First-principles data

With SevenNet-0 (machine-learned potential), we obtain for O<sub>6</sub>Pb<sub>2</sub>RuZr [C2/m] (remark: without LO-TO splitting) a highest optical phonon frequency at Γ of 677 cm^-1.
With PBE, we obtain for Ga<sub>5</sub>InP<sub>6</sub> [Cm] (+1.5% biaxial strain in the (001) plane) (remark: without LO-TO splitting) a highest optical phonon frequency at Γ of 356 cm^-1.
Measurements on unstrained ZrO2 (tetragonal, P42/nmc) find a highest zone-centre phonon of 648 cm⁻¹ (powder, Raman spectroscopy). With PBEsol, we obtain for ZrO2 [P42/nmc] (-1% uniaxial strain along [100]) (remark: without LO-TO splitting) a highest optical phonon frequency at Γ of 645 cm^-1.
With MACE-MPA-0 (machine-learned potential), we obtain for Nb<sub>2</sub>O<sub>9</sub>Rb<sub>3</sub>Ta [Cm] (remark: doubtful; without LO-TO splitting) a highest optical phonon frequency at Γ of 784 cm^-1.
Calculations on MgO<sub>2</sub>Zn [P3m1] (+4.5% shear strain between [1-100] and [11-20]) with LDA (remark: doubtful; without LO-TO splitting) yield a highest optical phonon frequency at Γ of 566 cm^-1.
Calculations on FeKSSe [Cc] with MACE-MPA-0 (machine-learned potential) (remark: not the ground state; without LO-TO splitting) yield a highest optical phonon frequency at Γ of 373 cm^-1.
Calculations on HI<sub>2</sub>Rb<sub>3</sub> [P4/mmm] with PET-OMat-S+D3(BJ) (machine-learned potential) (remark: without LO-TO splitting) yield a highest optical phonon frequency at Γ of 555 cm^-1.
With PET-MAD-S 1.6 (machine-learned potential), we obtain for PbSe<sub>2</sub>Sn [R-3m] (-3.6% biaxial strain in the (10-10) plane) (remark: without LO-TO splitting) a highest optical phonon frequency at Γ of 143 cm^-1.